When Co2CuAl3 (space group No. 123) is calculated with PBEsol+DMFT, the largest lasting moment of a d shell in the paramagnet is 0.173 μB, the largest instantaneous moment of a d shell is 1.317 μB and the mass enhancement of the quasiparticles is 1.355.
When a neutral V_O center (next to 2 Ti) in Ba3ZrTi2O9 (space group No. 38) (supercell size: 30 atoms) is calculated with DD-PBE0, the calculated widest gap near the Fermi level is 2.972 eV and the calculated gap between filled and empty levels is 0.925 eV.
We ran r²SCAN on a neutral Pt vacancy in V6PtNi (space group Pm-3) (32-atom cell, from the pure elements) and found that its formation energy is 5.0 eV.
When a nanosheet of Mg2MnCl6 (space group No. 12) (1 ML) is calculated with vdW-DF-C09, the net magnetic moment is 0.6 μB/atom.
We ran r²SCAN on a Hf_Y center (13-fold site) in Y6Co2Zn (space group No. 71) (1 in every 24 substituted) and found that its substitution energy is 0.3 eV.
When RhCu (space group I41/amd) is calculated with SevenNet-l3i5 (machine-learned potential) (remark: without LO-TO splitting), the highest zone-center phonon frequency is 191 cm-1.
We ran TASK on NbGeAs (space group No. 129) and found that its density of states within about 0.2 eV of the Fermi level is 0.262 states/eV per atom.
When SrCaNi4F12 (space group C2/m) is calculated with GGA-PBEsol, the onset of strong absorption (10 per μm) is 4.987 eV, the reflectance at 589 nm is 4.201 %, the refractive index at 589 nm is 1.507, the extinction coefficient at 589 nm is 0.086, the refractive index at 193 nm is 1.598 and the extinction coefficient at 193 nm is 0.313.
When Zn0.8Mg0.2O (alloy, Fm-3m) is measured, the smallest direct gap is 4.73 eV (film, abstract says band gap). We ran BLYP on the (010) surface of MgZn4O5 (space group Immm) (6.4 Å film) and found that its calculated smallest direct gap is 1.249 eV.
When MgCd4Se2Te3 (space group R3m) is calculated with optB86b-vdW (remark: doubtful: it includes the strain energy of another functional's geometry), the formation energy is -0.5 eV/atom.
When Ta substituting for Hf in HfTi3Al2 (space group P-3m1) (1 in 6) is calculated with r2SCAN+SOC (remark: doubtful: it includes the strain energy of another functional's geometry), the substitution energy is 0.1 eV.
When a neutral V_Ni center in ScPd2Ni (space group No. 123) (32-atom cell, μ_i = μ_i(pure element)) is calculated with HSE (remark: doubtful: it includes the strain energy of another functional's geometry), the formation energy is 0.5 eV.
When a neutral F vacancy (site 1 of 3) in Rb3RhF6 (space group P-1) (30-atom cell) is calculated with GGA-PBEsol, the net spin moment of the cell is 1 μB and the largest spin moment on one atom is 0.583 μB.
When SrGaAlS4 (space group No. 125) is calculated with HSE, the mean electron effective mass is 0.38 m_e.
When La3ZnCd2Ga9 (space group No. 22) is calculated with r²SCAN, the density is 7.085 g/cm³, the mean distance to the nearest neighbour is 2.697 Å, the lattice constant a is 6.250 Å, the lattice constant b is 10.67 Å, the lattice constant c is 18.76 Å and the mean distance from Zn to its 4 nearest neighbours is 2.557 Å.
When In substituting for Ga in a sheet of GaBNP (1 in 8) is calculated with HISS, the calculated widest gap near the Fermi level is 2.623 eV and the calculated gap between filled and empty levels is 2.623 eV.
We ran GGA-PBEsol on In substituting for Al (site 3 of 4) in TiNi2Al5 (space group P2/m) (1 in 20) and found that its density of states within about 0.4 eV of the Fermi level is 0.621 states/eV per atom.
When a Ru_Ir center (site 1 of 3) in La2Ir4InGa3 (space group No. 115) (25% Ru doping) is calculated with WC, the density of states within about 0.4 eV of the Fermi level is 0.547 states/eV per atom.
We ran PET-OMat-S (machine-learned potential) on the (100) surface plane of CaPt2Ga2 (space group No. 139) (4.1 Å slab) and found that its surface energy is 0.9 J/m2.
When Zn substituting for Rh in Rh2Pt9Au (space group P4/mmm) (1 in 4) is calculated with GGA-PBEsol, the density of states within about 0.4 eV of the Fermi level is 1.338 states/eV per atom.
When a P_Se center (site 4 of 4) in YSeF (yttrium fluoroselenide) (space group No. 11) (1 in every 16 substituted) is calculated with r²SCAN, the calculated widest gap near the Fermi level is 1.878 eV and the calculated gap between filled and empty levels is 0.397 eV.
When a Si_As center (4-fold site) in Ca2MgRh4As3 (space group No. 115) (1 in every 12 substituted) is calculated with rev-vdW-DF2, the density of states within about 0.4 eV of the Fermi level is 0.458 states/eV per atom.
When a neutral V_Si center in HfPt2Si2 (space group No. 139) (25-atom cell, μ_i = μ_i(pure element)) is calculated with AM05 (remark: doubtful: it includes the strain energy of another functional's geometry), the formation energy is 1.3 eV.
When the (110) surface of CoPd2Al3 (space group P4/mmm) (8.2 Å film) is calculated with PBEsol+DMFT, the largest lasting moment of a d shell in the paramagnet is 0.589 μB, the largest instantaneous moment of a d shell is 1.433 μB and the mass enhancement of the quasiparticles is 1.621.